First-principles data

When a substitutional antimony impurity at the selenium site (6-fold site) in orthorhombic BaMnZnSe$_{3}$ (Cmcm) (on 1 of 18 sublattice sites) is calculated with r2SCAN50 (remark: not the ground state; doubtful), the calculated widest gap near the Fermi level is 2.664 eV and the calculated gap between filled and empty levels is 2.664 eV.
We ran WC on a neutral chlorine vacancy (site 2 of 3) in rhombohedral AgCl (R3m) (24-atom supercell) and found that its calculated widest gap near the Fermi level is 1.659 eV and its calculated gap between filled and empty levels is 0.000 eV. When undoped AgCl (Fm-3m) is measured, the band gap is 3.2 eV (298 K).
We ran DD-PBE0 on monoclinic ZrO2 (P21/c) and found that its calculated widest gap near the Fermi level is 5.643 eV and its calculated gap between filled and empty levels is 5.643 eV. Experimentally, it has a band gap of 5.5 eV.
We ran DD-r2SCANH on a substitutional iodine impurity at the sulfur site (site 2 of 3) in monoclinic Sr$_{2}$SiS$_{4}$ (P2$_{1}$/m) (on 1 of 16 sublattice sites) (remark: doubtful) and found that its calculated widest gap near the Fermi level is 2.445 eV. Experimentally, undoped Sr2SiS4 (monoclinic P21/m) has a band gap of 4.35 eV (powder, diffuse reflectance).
We ran hybrid DFT (HSE06) on a neutral nitrogen vacancy (site 4 of 4) in rhombohedral InAl$_{2}$N$_{3}$ (R3) (24-atom supercell) (remark: doubtful: the moment doesn't fit the electron count, so bands are partly filled on this k-mesh) and found that its calculated widest gap near the Fermi level is 2.557 eV, its calculated gap between filled and empty levels is 0.000 eV, its net spin moment of the cell is 0.750 μB and its largest spin moment on one atom is 0.066 μB.
When a substitutional boron impurity at the zinc site (site 1 of 3) in monoclinic ordered Cd$_{0.25}$Zn$_{0.75}$Se (Cm) (on 1 of 12 sublattice sites) is calculated with hybrid DFT (HSE06), the calculated widest gap near the Fermi level is 1.721 eV and the calculated gap between filled and empty levels is 0.000 eV. In the lab, Cd0.25Zn0.75Se (alloy, F-43m) shows a band gap of 2.46 eV (film, 15 K, photoluminescence).
We ran hybrid DFT (HSE06) on monoclinic PbHfO$_{3}$ (P2$_{1}$/m) and found that its calculated widest gap near the Fermi level is 3.327 eV and its calculated gap between filled and empty levels is 3.327 eV. Experiment gives PbHfO3 (perovskite, Pbam) a band gap of 3.4 eV (optical measurement).
We ran hybrid DFT (HSE06) on a substitutional selenium impurity at the arsenic site (site 3 of 3) in monoclinic InGa$_{5}$PAs$_{5}$ (P2) (on 1 of 10 sublattice sites) and found that its calculated widest gap near the Fermi level is 0.961 eV and its calculated gap between filled and empty levels is 0.000 eV.
We ran hybrid DFT (HSE06) on a substitutional chromium impurity at the tin site in kesterite Cu$_{2}$ZnSnSe$_{4}$ (I-4) (20% Cr-doped) and found that its calculated widest gap near the Fermi level is 0.520 eV, its calculated gap between filled and empty levels is 0.520 eV, its net spin moment of the cell is 2 μB and its largest spin moment on one atom is 3.088 μB. As measured, undoped Cu2ZnSnSe4 (I-4) has a band gap of 1.0 eV.
When P substituting for O (site 1 of 3) in WAlO4 (C2/m) (12.5% P) is calculated with hybrid DFT (HSE06) (remark: doubtful), the calculated widest gap near the Fermi level is 0.862 eV.
When a neutral iodine vacancy (site 1 of 2) in triclinic PtBr$_{2}$I$_{2}$ (P-1) (30-atom supercell) is calculated with HSE06+D3(BJ) (remark: doubtful), the calculated widest gap near the Fermi level is 0.617 eV and the calculated gap between filled and empty levels is 0.617 eV.
We ran DSH on a neutral nitrogen vacancy in hexagonal Ca$_{2}$NI (P6$_{3}$/mmc) (32-atom supercell) (remark: doubtful: the run may have ended in a false, metastable or unconverged electronic or spin state) and found that its calculated widest gap near the Fermi level is 2.003 eV, its calculated gap between filled and empty levels is 0.000 eV, its net spin moment of the cell is 0.500 μB and its largest spin moment on one atom is 0.020 μB.